PBE predicts that carborundum [#160] (at a (111) biaxial strain of -1%) has a unit-cell parameter a of 3.065 Å and a cell length c of 7.617 Å.

r2SCAN gives In substituting for Cd (site 2 of 4) in Cd4S3Se [P3m1] (6.25% In) a unit-cell parameter a of 4.223 Å, a cell length c of 13.78 Å, an average nearest-neighbor distance at the 4-coordinate dopant site of 2.553 Å and a ΔV_atom/V_atom of 1.102 %.

PBE predicts that a Hf-on-Sc substitution (Hf_Sc) (site 1 of 2) in ordered Sc0.6Al0.4N [#166] (16.7% Hf doping) has a unit-cell parameter a of 3.086 Å, a cell length c of 37.65 Å, an average nearest-neighbor distance at the 6-coordinate dopant site of 2.220 Å and a ΔV_atom/V_atom of 0.371 %.

PBE gives a Ni-on-Co substitution (Ni_Co) in IrCoCu2Al4 [#35] (sublattice concentration 1/4) a unit-cell parameter a of 5.099 Å, a cell length b of 8.014 Å, a cell length c of 5.158 Å, an average nearest-neighbor distance at the 14-coordinate dopant site of 2.761 Å and a ΔV_atom/V_atom of 0.389 %.

PBEsol gives a Pd-on-Co substitution (Pd_Co) in TaMoCo2 [#65] (25% Pd doping) a unit-cell parameter a of 5.361 Å, a cell length b of 7.544 Å, a cell length c of 2.698 Å, an average nearest-neighbor distance at the 12-coordinate dopant site of 2.682 Å and a ΔV_atom/V_atom of 4.515 %.

LDA predicts that a Ba-on-Y substitution (Ba_Y) (site 2 of 2) in ordered YSc1.5Al0.5N3 [#156] (16.7% Ba doping) has a unit-cell parameter a of 3.217 Å, a cell length c of 15.77 Å, an average nearest-neighbor distance at the 6-coordinate dopant site of 2.560 Å and a ΔV_atom/V_atom of 2.745 %.

PBEsol predicts that an As-on-S substitution (As_S) in magnesium cobalt sulfide [#227] (sublattice concentration 1/16) has a unit-cell parameter a of 9.697 Å, an average nearest-neighbor distance at the 4-coordinate dopant site of 2.387 Å and a ΔV_atom/V_atom of 0.987 %.

PBE+D3(BJ) predicts that ordered PtS0.25Se1.75 [#6] has a unit-cell parameter a of 4.816 Å, a cell length b of 7.492 Å, a cell length c of 6.491 Å, a D_calc of 9.678 g/cm^3, a mean nearest-neighbour (NN) spacing of 2.486 Å and a lattice angle β of the conventional cell of 90.03 degrees.

rev-vdW-DF2 predicts that GeSb2S4 [R3m] has a unit-cell parameter a of 3.865 Å and a cell length c of 37.65 Å.

PBE gives Ru3IrO8 [#47] a unit-cell parameter a of 3.139 Å, a cell length b of 6.399 Å and a cell length c of 6.400 Å.

PBEsol predicts that Hf3InN4 [#221] has a unit-cell parameter a of 4.555 Å.

PBEsol predicts that tungsten monophosphide [#187] has a unit-cell parameter a of 3.214 Å and a cell length c of 3.192 Å.

In experiments on Ta0.5Hf0.5C (alloy, rock salt, Fm-3m), the density is 13.6 g/cm³ (X-ray diffraction). PBEsol predicts that HfTaC2 [#166] has a unit-cell parameter a of 3.190 Å, a cell length c of 15.70 Å, a D_calc of 13.81 g/cm^3, a mean nearest-neighbour (NN) spacing of 2.245 Å and a shortest nearest-neighbor distance of 2.230 Å.

r2SCAN gives an O-on-N substitution (O_N) (site 1 of 6) in ordered Hf0.5Zr0.5N [#6] (sublattice concentration 1/12) a unit-cell parameter a of 5.587 Å, a cell length b of 3.222 Å, a cell length c of 7.896 Å, an average nearest-neighbor distance at the 6-coordinate dopant site of 2.346 Å and a ΔV_atom/V_atom of 0.138 %.

PBE predicts that a Ta-on-Zr substitution (Ta_Zr) (site 2 of 2) in ordered Hf0.25Zr0.75O2 [#25] (sublattice concentration 1/6) has a unit-cell parameter a of 3.618 Å, a cell length b of 7.220 Å, a cell length c of 5.251 Å and a ΔV_atom/V_atom of -0.331 %.

PBEsol predicts that Pt4InSb [#12] has a unit-cell parameter a of 8.458 Å, a cell length b of 3.951 Å, a cell length c of 7.715 Å, a D_calc of 14.79 g/cm^3, a mean nearest-neighbour (NN) spacing of 2.670 Å and a lattice angle β of the conventional cell of 117.7 degrees.

PBEsol gives Au substituting for Ge (next to 1 Se and 5 Te) in Sn4Ge2Se3Te3 [Pm] (1 in 4) a unit-cell parameter a of 7.343 Å, a cell length b of 4.182 Å, a cell length c of 10.42 Å, an average nearest-neighbor distance at the 6-coordinate dopant site of 2.931 Å and a ΔV_atom/V_atom of -1.776 %.

PBE gives a Pb-on-Sn substitution (Pb_Sn) in C15b MgCu4Sn (sublattice concentration 1/4) a unit-cell parameter a of 7.115 Å, an average nearest-neighbor distance at the 16-coordinate dopant site of 3.009 Å and a ΔV_atom/V_atom of 1.204 %.

PBEsol gives Cl substituting for S (site 2 of 3) in a sheet of W2MoS3Se3 (1 in 9) a unit-cell parameter a of 3.217 Å, a cell length b of 16.62 Å, a vertical height h between the lowest and highest atoms of 3.435 Å, an average nearest-neighbor distance at the 3-coordinate dopant site of 2.524 Å and a per-atom area change ΔA/A0 of 0.173 %.

In experiments on YRu2Si2 (I4/mmm), a = 4.158, c = 9.546 Å (ThCr2Si2-type body-centered tetragonal, quoted experimental structure). PBEsol predicts that YRu2Si2 [I4/mmm] has a unit-cell parameter a of 4.137 Å and a cell length c of 9.498 Å.

PBE predicts that a (10-10)-cut slab of MgCd2Zn3O6 (approximately 10 Å in thickness, {11-20}-oriented with respect to the parent hexagonal axes) has a unit-cell parameter a of 5.474 Å, a cell length b of 5.889 Å, a mean nearest-neighbour (NN) spacing of 1.986 Å and a vertical height h between the lowest and highest atoms of 8.465 Å.

r2SCAN predicts that an atomically thin sheet of hafnium(IV) sulfide has a unit-cell parameter a of 3.639 Å, a mean nearest-neighbour (NN) spacing of 2.541 Å, a vertical height h between the lowest and highest atoms of 2.858 Å and an average nearest-neighbor distance around S (CN = 3) of 2.541 Å.

LDA gives a substitutional Mg dopant (Mg_Mo) in molybdenum [#229] (sublattice concentration 1/32) a unit-cell parameter a of 3.111 Å, an average nearest-neighbor distance at the 8-coordinate dopant site of 2.746 Å and a ΔV_atom/V_atom of 0.109 %.

PBEsol predicts that a sheet of WTe2 (under +1% of biaxial strain in its plane) has a unit-cell parameter a of 3.522 Å and a vertical height h between the lowest and highest atoms of 3.605 Å.